Calculations on the (010) surface of In2AlPAs2 (space group Cm) (6.2 Å film) with PBE+D3(BJ) yield an EA of 4.7 eV.

With revTPSS, we obtain for the In₂Ga₃As₄Sb (010) surface (space group Cm, No. 8) (film 4.2 angstroms in thickness) an EA of 3.6 eV.

Calculations on the (11-20) surface of Mg4SSe3 (space group R3m) (8.2 Å film) with HSE06 yield an EA of 3.0 eV.

Calculations on the GaAlO₃ (112̄0) surface (space group R3̄, No. 148) (film 4.9 angstroms in thickness) with HSE06@PBE yield an EA of 4.5 eV.

With r2SCAN, we obtain for the (111) surface of C (space group Fd-3m) (4.1 Å film, hydrogen-capped) an EA of 0.7 eV.

Calculations on the wurtzite GaAs (101̄0) surface (film 14.1 angstroms in thickness) with PBE+D3 yield an EA of 4.2 eV. Experimentally, GaAs (cubic, F-43m) has an electron affinity of 4.07 eV.

Calculations on the ScAlO₃ (112̄0) surface (space group R3m, No. 160) (film 8.0 angstroms in thickness) with PBEsol yield an EA of 2.4 eV.

With PBEsol, we obtain for the In₂Hf₂O₇ (010) surface (space group C2/m, No. 12) (film 13.5 angstroms in thickness) an EA of 4.4 eV.

Calculations on the Ga₅P₄As (112̄0) surface (space group R3m, No. 160) (film 7.9 angstroms in thickness) with r2SCAN yield an EA of 4.0 eV.

Calculations on a sheet of GeBiSbTe4 (space group R3m) (2 layers) with r2SCAN+rVV10 (remark: doubtful) yield an EA of 4.3 eV.

Calculations on the Ga₃AsSb₂ (112̄0) surface (space group P3m1, No. 156) (film 4.3 angstroms in thickness) with PBEsol yield an EA of 3.7 eV.

Calculations on the InSb (110) surface (film 7.0 angstroms in thickness) with HSEsol yield an EA of 4.2 eV. In experiments on the (110) surface of InSb (F-43m), the electron affinity is 4.59 eV (single crystal, (110) face, photoelectric threshold minus gap).

Calculations on a (110)-cut slab of GaSb (~9 Å thick) with HSE06@PBE yield an EA of 3.8 eV.

With r2SCAN, we obtain for a sheet of TiSn2S6 (space group C2/m) (1 layer) an EA of 5.8 eV.

Calculations on the In₂O₃ (100) surface (space group C2/m, No. 12) (film 11.6 angstroms in thickness) with r2SCAN yield an EA of 5.3 eV. As measured, In2O3 (Ia-3) has an electron affinity of 4.5 eV.

Calculations on the Sc₂O₃ (0001) surface (space group R3̄c, No. 167) (film 7.1 angstroms in thickness) with revPBE yield an EA of 3.3 eV.

Calculations on the Sr₂TiSnO₆ (100) surface (space group I4/m, No. 87) (film 8.4 angstroms in thickness) with PBEsol yield an EA of 3.8 eV.

With HSEsol, we obtain for the (11-20) surface of Hg2SeTe (space group R3m) (6.7 Å film) an EA of 4.3 eV.

With LDA, we obtain for the In₂PSb (112̄0) surface (space group P3m1, No. 156) (film 8.9 angstroms in thickness) an EA of 4.3 eV.

Calculations on an atomically thin sheet of SnO (space group Pmn2₁, No. 31) (3-layer slab) with rVV10 yield an EA of 3.5 eV. Measurements on SnO (P4/nmm) find an electron affinity of 3.8 eV (printed film about 4 nm thick, UPS).

Calculations on the ilmenite-type LiNbO₃ (0001) surface (film 18.9 angstroms in thickness) with PBEsol yield an EA of 2.8 eV. When LiNbO3 (R3c) is measured, the electron affinity is 1.5 eV.

With PBE+D3(BJ), we obtain for a sheet of InGaSSe (space group R3m) (1 layer) an EA of 4.5 eV.

With PBE, we obtain for the (11-20) surface of Ga2Al2As3Sb (space group R3m) (8.3 Å film) an EA of 4.0 eV.

With SCAN, we obtain for an atomically thin sheet of ZrPtS₂Se₂ (remark: doubtful) an EA of 5.2 eV.

With PBEsol, we obtain for the anatase-type SnO₂ (110) surface (film 7.1 angstroms in thickness) an EA of 5.2 eV. In the lab, SnO2 (P42/mnm) shows an electron affinity of 4.8 eV.

Calculations on the (11-20) surface of In4AlP3As2 (space group R3m) (8.2 Å film) with PBE yield an EA of 3.8 eV.

With r2SCAN, we obtain for the InP (110) surface (film 6.3 angstroms in thickness) an EA of 4.5 eV. In the lab, it shows an electron affinity of 4.4 eV ((110) face, derived from the photoelectric threshold).

Calculations on the wurtzite HgTe (101̄0) surface (space group P6₃mc, No. 186) (film 12.0 angstroms in thickness) with PBEsol yield an EA of 4.5 eV. Experimentally, HgTe (F-43m) has an electron affinity of 5.5 eV.

With r2SCAN, we obtain for the LiSiNO (100) surface (space group Pca2₁, No. 29) (film 10.5 angstroms in thickness) an EA of 2.0 eV.

With PBE, we obtain for the MgZnF₄ (010) surface (space group Cmmm, No. 65) (film 13.5 angstroms in thickness) an EA of 4.2 eV.

With PBEsol, we obtain for the SnGeO₄ (100) surface (space group Cmmm, No. 65) (film 6.5 angstroms in thickness) an EA of 7.0 eV.

With r2SCAN+D3(BJ), we obtain for the (001) surface of rock-salt LiCl (space group Fm-3m) (7.7 Å film) an EA of 0.6 eV.